First-principles data

We ran PBE+D3(BJ) on trigonal ScGaTe₃ in P3m1, no. 156 and found that its V/N is 30.6 Å³/atom.
When rhombohedral MnAl₂B₆ in R3̄m, no. 166 is calculated with r2SCAN (remark: doubtful), the V/N is 8.4 Å³/atom.
When hexagonal Y₂AlN₃ in P6₃mc, no. 186 is calculated with PBE, the V/N is 15.9 Å³/atom.
We ran GFN1-xTB (tight binding) on CuAu-I AlGaAs₂ and found that its V/N is 22.8 Å³/atom.
We ran PBE on hexagonal ZrNbN₂ in P6̄m2, no. 187 and found that its V/N is 11.4 Å³/atom.
We ran MACE-MPA-0 (machine-learned potential) on tetragonal KLuSn₂O₆ in P4/mmm, no. 123 and found that its V/N is 13.3 Å³/atom.
We ran PBE on cubic Li₃Au in Fm3̄m, no. 225 and found that its V/N is 15.5 Å³/atom. As measured, Li3Au (Fm-3m) has a volume of 15.64 Å³/atom (diffraction).
When WMoPt2 in Pm (+4.5% uniaxial strain along [001]) is calculated with r2SCAN, the V/N is 15.6 Å³/atom.
We ran PBEsol on MgZnSe2 in P3m1 (-1.6% biaxial strain in the (0001) plane) and found that its V/N is 23.7 Å³/atom.
We ran PBE on cubic Li₂PdCd in Fm3̄m, no. 225 and found that its V/N is 15.5 Å³/atom.
When hexagonal tungsten monophosphide in P6₃mc, no. 186 is calculated with PW91, the V/N is 16.5 Å³/atom. When WP (Pnma) is measured, the volume is 14.39 Å³/atom (diffraction).
We ran LDA on trigonal SnSi₃ in P3m1, no. 156 and found that its V/N is 22.8 Å³/atom.
We ran PET-MAD-S 1.6 (machine-learned potential) on monoclinic silver diphosphide in P2₁/c, no. 14 and found that its V/N is 19.0 Å³/atom. Experimentally, it has a volume of 18.76 Å³/atom (diffraction).
We ran PET-MAD-S 1.6 (machine-learned potential) on orthorhombic AgAl in Cmmm, no. 65 and found that its V/N is 16.8 Å³/atom. As measured, AgAl (R-3m) has a volume of 17.18 Å³/atom (diffraction).
When monoclinic ZnAl in Cm, no. 8 ((001) biaxial strain, ε = +1%) is calculated with PBE, the V/N is 16.0 Å³/atom.
We ran PBE+D3(BJ) on monoclinic Sn₂PtS₅Se in Cm, no. 8 ((100) biaxial strain, ε = +1%) and found that its V/N is 21.8 Å³/atom.
We ran PET-OMat-S (machine-learned potential) on hexagonal Mn₂SeTe in P6̄m2, no. 187 ((0001) biaxial strain, ε = -0.8%) and found that its V/N is 21.0 Å³/atom.
When monoclinic AuAl in P2₁/m, no. 11 is calculated with PET-OMAD-S (machine-learned potential), the V/N is 17.0 Å³/atom.
We ran r2SCAN+D3(BJ) on orthorhombic CdSn₂ZnO₄ in Imm2, no. 44 (external pressure of 1.5 GPa) and found that its V/N is 15.8 Å³/atom.
We ran MACE-MPA-0 (machine-learned potential) on HfGeSiO6 in P2 and found that its V/N is 18.3 Å³/atom.
When cubic CuIn₅Se₈ in F4̄3m, no. 216 is calculated with PBEsol, the V/N is 25.1 Å³/atom.
When cubic NaSr₂NbS₆ in Fm3̄m, no. 225 is calculated with SevenNet-l3i5 (machine-learned potential), the V/N is 25.0 Å³/atom.
When hexagonal BaSrMn₂O₆ in P6̄m2, no. 187 (AFM, alternating (0001) planes) is calculated with PBEsol, the V/N is 12.7 Å³/atom.
We ran PET-OMAD-S (machine-learned potential) on trigonal TiW₃C₂N₂ in P3m1, no. 156 (+1.6% strain applied along the [11̄00] axis) and found that its V/N is 10.2 Å³/atom.